Simulation summary

optB88-vdW run on InGa3Se4 (space group P3m1) (remark: doubtful: it includes the strain energy of another functional's geometry) finished: energy of formation = -0.54 eV per atom
PET-OMat-S (machine-learned potential) run on inverse perovskite Sm3InN, -0.75% strain applied along the [001] axis finished: volume = 24.2 Å³ per atom [experiment: unstrained Sm3InN (Pm-3m): volume = 23.64 Å³/atom (diffraction)]